Computed values

| formula | symmetry | experiment | method | remark | result |
|---|---|---|---|---|---|
| ordered KW₁.₅Mo₁.₅Te₃ | P6̄, hexagonal | - | r2SCAN+rVV10 | - | calculated density 7.54 g cm⁻³; formation energy with respect to competing phases -2 meV atom⁻¹; cohesive energy per atom 4.77 eV/atom |
| Cs₃Ca₂Br₄Cl₃ | I4/mmm, tetragonal | - | DD-r2SCANH with spin-orbit coupling | - | bandgap difference (lowest direct − fundamental, DD-r2SCANH) 0.17 eV |
| Sc₃ZrAs₃S | P4/mmm, tetragonal | - | r2SCAN | - | net magnetic moment μ 0.00 μB per atom |
| rhombohedral Ni3Se2 | R32 | - | r2SCAN | - | net magnetic moment μ 0.00 μB per atom |
| NiOsAl2 | I4/mmm | - | r2SCAN | - | ΔE_f -0.58 eV/atom |
| Ac₆AgIn₂ | P6̄2m, hexagonal | - | r2SCAN | - | volume 37.8 Å3/atom |
| TbMnSi₂ | Cmcm, orthorhombic | - | PBE | 4f moments left out | net magnetic moment μ 0.48 μB per atom |
| CrBr₂ | C2/m, monoclinic | - | r2SCAN+U+rVV10 | - | calculated E_g (direct) 1.67 eV |
| RbMn2P2H | C2/m | - | r2SCAN | - | calculated density 3.69 g cm⁻³; formation energy with respect to competing phases 8 meV atom⁻¹; cohesive energy per atom 3.30 eV/atom |
| fluorite-type EuCl₂ | - | - | r2SCAN | - | maximum atomic magnetic moment μ_max 6.91 Bohr magnetons; volume magnetization μ_0M 0.97 T; FM stabilisation energy against the most favourable competing order 2 meV per magnetic atom |
| V₅C₃H₂ | R3̄m, rhombohedral | - | r2SCAN | - | ΔE_f -0.55 eV/atom |
| praseodymium orthoferrite (PrFeO₃) | - | band gap 1.99 eV (powder, diffuse reflectance) | HSE06 | 4f levels left out | calculated band-gap energy 3.64 eV |
| RbTaF₆ | P6₃mc, hexagonal | - | PBE | - | net magnetic moment μ 0.00 μB per atom |
| CrMnGaC | R3m, rhombohedral | - | PBE | - | calculated density 7.00 g cm⁻³; formation energy with respect to competing phases 12 meV atom⁻¹; cohesive energy per atom 4.75 eV/atom; density of states at the Fermi level 0.47 per eV per atom |
| NaBeP | Pnma, orthorhombic | - | r2SCAN, on the structure from LAK | - | ion-clamped dielectric constant from the r2SCAN meta-GGA 7.51 |
| IrZn | P6₃/mmc, hexagonal | - | r2SCAN | - | K_0 232 GPa |